Task: estimate the MACE-MPA-0 (machine-learned potential) result for AlY2ScO6 (Cm, no. 8).
Answer: bulk modulus 85 GPa

Q: What does GGA-PBEsol give for Co (Fm-3m)?
A: The bulk modulus is 240 GPa.
Experiment gives it a bulk modulus of 182 GPa (300 K).

Task: estimate the WC result for niobium metal (Im-3m, no. 229).
Answer: bulk modulus 182 GPa
When it is measured, the bulk modulus is 169 GPa (298 K, isothermal, ultrasonic).

Q: What does PBE+D3(BJ) give for Ga4TeSeS2 (P3m1, no. 156)?
A: The bulk modulus is 32 GPa.

Task: estimate the CHGNet 0.3.0 (machine-learned potential) result for Co2SrO3 (Cmmm, no. 65) (remark: doubtful: it relaxed to a cell whose proportions differ from the given one's by over 8%).
Answer: bulk modulus 57 GPa

Q: What does MACE-MPA-0 (machine-learned potential) give for CoKSe2 (C2/c, no. 15) (remark: not the ground state)?
A: The bulk modulus is 18 GPa.

Q: What does SevenNet-0 (machine-learned potential) give for SnMg2SiN4 (I-4, no. 82)?
A: The bulk modulus is 139 GPa.

Task: estimate the GGA-PBEsol result for ZnCdK2P2 (P-6m2, no. 187) (on the lattice of K2CdZnAs2).
Answer: bulk modulus 23 GPa

Task: estimate the SevenNet-0 (machine-learned potential) result for NiCoHfSi2 (F222, no. 22) (F222 order).
Answer: bulk modulus 176 GPa

Q: What does GGA-PBEsol give for Ga2AlNAs2 (P3m1)?
A: The bulk modulus is 89 GPa.

Q: What does GGA-PBEsol give for TiHfPb2O6 (Fm-3m, no. 225)?
A: The bulk modulus is 186 GPa.

Task: estimate the rigid-ion Morse (force field) result for magnesium metagermanate (R-3, no. 148) (on the lattice of MgSnO3).
Answer: bulk modulus 77 GPa
When unstrained MgGeO3 (ilmenite, R-3) is measured, the bulk modulus is 187 GPa.